When ScGa [Cmcm] is calculated with r2SCAN (remark: doubtful: two programs disagree under PBEsol), the mean atomic volume is 19.9 A^3/atom. In the lab, it shows a volume of 19.98 Å³/atom (diffraction).
We ran r2SCAN on rhombohedral MgGa2HfO6 [#146] and found that its unit-cell edge length a is 5.135 angstrom, its lattice constant c is 13.78 angstrom, its D_calc is 6.941 g/cm3, its average nearest-neighbor distance is 1.948 angstrom and its mean interatomic distance between gallium and its 6 nearest neighbouring atoms is 2.021 angstrom.
We ran BLYP+D3(BJ) on tetragonal Cs2MgI2Cl2 [#139] and found that its ΔEf is -2.09 eV/atom.
We ran r²SCAN+D3(BJ) on tetragonal VSbO5 [#129] (remark: without LO-TO splitting) and found that its highest optical phonon frequency at Γ is 996 cm⁻¹.
We ran r2SCAN on tetragonal TaMo8 [#139] and found that its DOS near EF (about ±0.2 eV) is 0.484 states/eV per atom.
When hexagonal LiBa2AgP2 [#187] is calculated with vdW-DF-cx (remark: without LO-TO splitting), the highest optical phonon frequency at Γ is 382 cm⁻¹.
We ran r2SCAN on tetragonal VPtAl2 [#123] and found that its unit-cell edge length a is 3.984 angstrom, its lattice constant c is 3.571 angstrom, its D_calc is 8.789 g/cm3 and its average nearest-neighbor distance is 2.675 angstrom.
When trigonal Ba3CaTa2O9 [#164] is calculated with HSE06+BSE, the electron–hole binding energy of the lowest direct excitonic state is 0.658 eV and the refractive index at 589 nm including excitonic effects is 2.186.